[BLYP] B3 AlP: cell volume per atom = 22.0 Å^3/atom
[GGA-PBEsol] In₂Ga₃P₃As₂ (R3m, No. 160), +1.5% biaxial strain in the (11-20) plane: softest optical mode frequency at q = 0 (negative if unstable) = 37.95 cm⁻¹
[optPBE-vdW] Sn3Pt2S8Se2 (P3m1): calculated bandgap = 0.34 eV
[AM05] TiAu₂ (I4/mmm, No. 139), -2.4% biaxial strain in the (100) plane: net magnetic moment μ = 0.07 μB/atom
[DD-RSH-CAM] Sr₂AlNbO₆ (I4/m, No. 87): calculated smallest direct gap = 5.707 eV
[SevenNet-0+D3(BJ) (machine-learned potential)] Sr6SnPbNF (F-43m): softest optical mode frequency at q = 0 (negative if unstable) = 16.71 cm⁻¹
[GGA-PBEsol] ScIn₂N₃ (P3m1, No. 156): arithmetic mean of the Voigt and Reuss shear moduli = 48.24 GPa, E_Hill = 129.8 GPa, c11 = 228.8 GPa, c12 = 109.6 GPa, c13 = 86.98 GPa
[DFT-LDA] Sn₄Si₃C (P3m1, No. 156), +2.25% biaxial strain in the (0001) plane, other dimensions held: electronic density of states near the Fermi level (within about 0.2 eV) = 0.142 states/eV per atom
[GGA-PBEsol] TaAl₂Cu (P4/mmm, No. 123): c13 = 98.74 GPa, c33 = 260.0 GPa, c44 = 102.2 GPa, Drude ħω_p (rms average over x, y and z) = 5.048 eV, in-plane Drude plasma frequency = 4.909 eV, Drude ħω_p (c-axis component) = 5.317 eV
[HSE] LaNbO4 (P2/c), on the lattice of LuNbO4: calculated bandgap = 5.17 eV [measured: unstrained LaNbO4 (monoclinic fergusonite, C2/c): band gap = 4.35 eV (powder, UV-vis diffuse reflectance)]
[TASK] LiLuS₂ (P3̄m1, No. 164): hole eff. mass (directional harmonic avg.) = 0.564 m₀
[r²SCAN] MgCN₂ (P6₃/mmc, No. 194), +4.5% shear strain between [1-100] and [0001]: static dielectric constant ε_0 = 8.1